PBEsol+SOC gives HfNiCuSi₂ (space group No. 119) an electron-phonon resistivity at 300 K of 12.0 micro-ohm cm. DFT-r2SCAN gives Ca2IrAl3 (space group P63/mmc) an electron-phonon resistivity at 300 K of 42.0 micro-ohm cm. PBEsol+SOC predicts that hafnium indium carbide MAX phase has an electron-phonon resistivity at 300 K of 12.0 micro-ohm cm. Experiment gives Hf2InC (P63/mmc) a resistivity of 20 μΩ cm (polycrystal, 295 K). DFT-r2SCAN gives YAlC (space group Cmcm) an electron-phonon resistivity at 300 K of 22.0 micro-ohm cm.